{"compound": "InSbSeTe2", "system": "isolated sheet", "method": "RPBE+D3", "remark": "doubtful", "E_vac − E_VBM [eV]": 4.83}
{"compound": "Ba3HfTi2O9", "space_group": "P4/mmm", "method": "PBEsol", "electron effective mass m* [m0]": 0.61}
{"compound": "HfTi2NbSi8", "space_group": "Amm2", "system": "+4.5% biaxial strain in the (001) plane", "method": "SevenNet-l3i5 (machine-learned potential)", "strain energy per atom [meV per atom]": 48.82, "half-trace of the in-plane stress tensor (compression negative) [GPa]": 10.89}
{"compound": "Mo3CrN4", "space_group": "P-3m1", "system": "P3m1 order with 12% unlike pairs", "method": "r²SCAN", "remark": "doubtful: it includes the strain energy of another functional's geometry", "ΔE vs. P-3m1 order [meV per atom]": -0.012}
{"compound": "Fe2O3", "space_group": "R-3c, #167", "system": "under biaxial strain of +0.5% in the (10-10) plane", "method": "MACE-MPA-0 (machine-learned potential)", "volume per atom [Å³/atom]": 11.0, "measured": "unstrained Fe2O3 (C2/c): volume = 10.07 Å³/atom (293 K, diffraction)"}
{"compound": "GeHfO3", "space_group": "Pm-3m", "method": "PBEsol", "Hill-averaged shear modulus G_H [GPa]": 77.99, "Hill Young's modulus E_H [GPa]": 204.8, "elastic stiffness constant C11 [GPa]": 381.1, "elastic stiffness constant C12 [GPa]": 82.77, "elastic stiffness constant C44 [GPa]": 48.96}
{"compound": "ZrO2", "space_group": "P42/nmc, #137", "method": "PBE", "a-axis lattice constant [angstrom]": 3.623, "unit-cell parameter c [angstrom]": 5.280, "ρ [g/cm³]": 5.905, "average nearest-neighbour interatomic distance [angstrom]": 2.080, "measured": "a = 5.11 Å (tetragonal, face-centred fluorite-type cell), density = 6.1 g/cm³ (tetragonal)"}
{"compound": "Zn2SSe", "space_group": "R3m", "method": "r²SCAN", "volume per atom [Å³/atom]": 21.1}
{"compound": "SnZrWSe6", "space_group": "P3m1, #156", "method": "LDA", "remark": "doubtful: it includes the strain energy of another functional's geometry", "formation energy per atom [eV/atom]": -0.59}
{"compound": "KYPt2As2", "space_group": "Pmm2, #25", "method": "PET-MAD-S 1.6 (machine-learned potential)", "volume per atom [Å³/atom]": 21.9}
{"compound": "zinc-blende ZnTe", "method": "PBEsol", "remark": "doubtful", "mean high-frequency relative permittivity": 9.114, "measured": "electronic permittivity = 7.28"}
{"compound": "InGaN2", "space_group": "Cm, #8", "system": "-0.5% uniaxial deformation along [010]", "method": "HSE06@PBE", "calculated lowest direct bandgap [eV]": 1.338, "measured": "In0.5Ga0.5N (alloy, wurtzite, P63mc): band gap = 1.75 eV (film, 295 K, optical absorption)"}
{"compound": "AlGaP2", "space_group": "P-4m2", "system": "-2.25% uniaxial strain along [110], other dimensions held", "method": "PBEsol", "remark": "without LO-TO splitting", "highest Γ-point phonon frequency [1/cm]": 446}
{"compound": "AgCrMo3O8", "space_group": "Cm, #8", "method": "PBE+U", "a-axis lattice constant [angstrom]": 12.98, "b lattice parameter [angstrom]": 4.058, "unit-cell parameter c [angstrom]": 6.650, "conventional-cell β [°]": 107.7}
{"compound": "bcc Au", "method": "PET-MAD-S 1.6 (machine-learned potential)", "volume per atom [Å³/atom]": 17.8, "measured": "Au (Fm-3m): volume = 16.96 Å³/atom (diffraction)"}
{"compound": "NaAsF4", "space_group": "R-3m, #166", "method": "LDA", "formation energy per atom [eV/atom]": -2.42}